DFT results

1. InPS<sub>4</sub> (#82): HSE06 computed direct gap E<sub>g</sub>^dir 3.63 eV, computed electronic band gap E<sub>g</sub> with SOC included 3.51 eV; vs experiment: band gap = 3.44 eV
2. BiSb<sub>3</sub>Te<sub>6</sub> (#166): HSE06 computed direct gap E<sub>g</sub>^dir 0.52 eV; vs experiment: BiSb3Te6 (alloy, R-3m): band gap = 0.17 eV (FTIR absorption edge)
3. LuNaO<sub>6</sub>Ti<sub>2</sub> (#31): HSE06 computed direct gap E<sub>g</sub>^dir 4.16 eV, computed electronic band gap E<sub>g</sub> with SOC included 4.10 eV
4. Ag<sub>2</sub>GeK<sub>2</sub>Se<sub>4</sub> (#70): HSE06 computed direct gap E<sub>g</sub>^dir 2.09 eV, computed electronic band gap E<sub>g</sub> with SOC included 2.02 eV; vs experiment: Ag2GeK2Se4 (orthorhombic): band gap = 2.0 eV
5. O<sub>3</sub>Sr (#41): HSE06 computed direct gap E<sub>g</sub>^dir 4.48 eV
6. AsS<sub>6</sub>Sb<sub>3</sub> (#26): r2SCAN computed direct gap E<sub>g</sub>^dir 1.09 eV
7. AlCa<sub>3</sub>FeO<sub>12</sub>SiZr<sub>2</sub> (#122): r2SCAN+U computed direct gap E<sub>g</sub>^dir 3.34 eV, computed electronic band gap E<sub>g</sub> with SOC included 3.33 eV
8. AgCuHgSe<sub>4</sub>Si (#82): HSE06 computed direct gap E<sub>g</sub>^dir 0.86 eV
9. AgBiCl4 (C2/c): r2SCAN computed direct gap E<sub>g</sub>^dir 3.31 eV
10. H<sub>6</sub>NaOsY (#216): HSE06 computed direct gap E<sub>g</sub>^dir 4.13 eV
11. AgSbSe (#62): HSE06 computed direct gap E<sub>g</sub>^dir 0.62 eV
12. enargite-type copper selenophosphate: HSE06 computed direct gap E<sub>g</sub>^dir 1.09 eV; vs experiment: optical gap = 1.4 eV (at room temperature, by diffuse reflectance, on a powder)
13. Ga<sub>2</sub>Mg<sub>2</sub>Se<sub>5</sub> (#164): HSE06+D3 computed direct gap E<sub>g</sub>^dir 1.53 eV, computed electronic band gap E<sub>g</sub> with SOC included 1.39 eV, calculated density 4.83 g/cm³, E<sub>hull</sub> (compound itself excluded from the hull) 7 meV per atom
14. n = 3 Ruddlesden-Popper Ca<sub>4</sub>O<sub>10</sub>Ti<sub>3</sub>: HSE06 computed direct gap E<sub>g</sub>^dir 4.02 eV
15. LaSc<sub>3</sub>Te<sub>6</sub> (#11): HSE06 computed direct gap E<sub>g</sub>^dir 0.53 eV, computed electronic band gap E<sub>g</sub> with SOC included 0.35 eV, calculated density 5.73 g/cm³, E<sub>hull</sub> (compound itself excluded from the hull) 34 meV per atom
16. Ba<sub>3</sub>BiNaO<sub>6</sub> (#167): HSE06 computed direct gap E<sub>g</sub>^dir 3.69 eV, computed electronic band gap E<sub>g</sub> with SOC included 3.54 eV
17. magnesium metastannate (#63): HSE06 computed direct gap E<sub>g</sub>^dir 3.84 eV, computed electronic band gap E<sub>g</sub> with SOC included 3.77 eV; vs experiment: MgSnO3 (phase not stated): optical gap = 3.38 eV (film, direct allowed, spray-deposited from 1:1 Mg:Sn solution, annealed at 500 C, Tauc plot)
18. BaRbS<sub>4</sub>V (#11): r2SCAN+rVV10 computed direct gap E<sub>g</sub>^dir 1.86 eV
19. P<sub>3</sub>SbSn<sub>2</sub>Zn<sub>2</sub> (#5): HSE06 computed direct gap E<sub>g</sub>^dir 1.06 eV, computed electronic band gap E<sub>g</sub> with SOC included 0.99 eV
20. LiCaN (P42/mmc): HSE06 computed direct gap E<sub>g</sub>^dir 2.48 eV, calculated density 2.22 g/cm³, E<sub>hull</sub> (compound itself excluded from the hull) 11 meV per atom
21. Mg<sub>2</sub>Te<sub>3</sub>Zn (#9): HSE06 computed direct gap E<sub>g</sub>^dir 2.92 eV, computed electronic band gap E<sub>g</sub> with SOC included 2.63 eV
22. Cu<sub>2</sub>GeSe<sub>2</sub>Te<sub>2</sub>Zn (#5): HSE06 computed direct gap E<sub>g</sub>^dir 0.73 eV, computed electronic band gap E<sub>g</sub> with SOC included 0.57 eV
23. half-Heusler PtSbSc: HSE06 computed direct gap E<sub>g</sub>^dir 1.30 eV, computed electronic band gap E<sub>g</sub> with SOC included 0.78 eV
24. ZnBe2S3 (Fdd2): HSE06 computed direct gap E<sub>g</sub>^dir 4.09 eV, calculated density 3.11 g/cm³, E<sub>hull</sub> (compound itself excluded from the hull) 25 meV per atom
25. Pb<sub>2</sub>Se<sub>4</sub>Si (#14): HSE06 computed direct gap E<sub>g</sub>^dir 2.19 eV, computed electronic band gap E<sub>g</sub> with SOC included 1.92 eV
26. SSe<sub>3</sub>Zn<sub>4</sub> (#160): HSE06 computed direct gap E<sub>g</sub>^dir 2.40 eV, computed electronic band gap E<sub>g</sub> with SOC included 2.26 eV, calculated density 4.93 g/cm³, E<sub>hull</sub> (compound itself excluded from the hull) 10 meV per atom
27. AuIK<sub>2</sub> (#11): HSE06 computed direct gap E<sub>g</sub>^dir 1.71 eV, computed electronic band gap E<sub>g</sub> with SOC included 1.42 eV
28. LuO<sub>6</sub>SbSn (#149): HSE06 computed direct gap E<sub>g</sub>^dir 4.81 eV
29. Ga<sub>5</sub>O<sub>12</sub>Sc<sub>3</sub> (#230): HSE06 computed direct gap E<sub>g</sub>^dir 5.45 eV, computed electronic band gap E<sub>g</sub> with SOC included 5.45 eV, calculated density 5.26 g/cm³, E<sub>hull</sub> (compound itself excluded from the hull) 58 meV per atom
30. HgGa4Sb4Te (R3m): HSE06 computed direct gap E<sub>g</sub>^dir 0.57 eV, computed electronic band gap E<sub>g</sub> with SOC included 0.30 eV
31. Ba4Bi2O (I4mm): HSE06 computed direct gap E<sub>g</sub>^dir 1.10 eV, computed electronic band gap E<sub>g</sub> with SOC included 0.52 eV, calculated density 6.19 g/cm³, E<sub>hull</sub> (compound itself excluded from the hull) -66 meV per atom
32. defect chalcopyrite mercury gallium sulfide (#82): HSE06 computed direct gap E<sub>g</sub>^dir 2.70 eV, computed electronic band gap E<sub>g</sub> with SOC included 2.68 eV; vs experiment: smallest direct gap = 2.84 eV, band gap = 2.84 eV (300 K, same data interpreted as direct gap, unpolarized, optical measurements)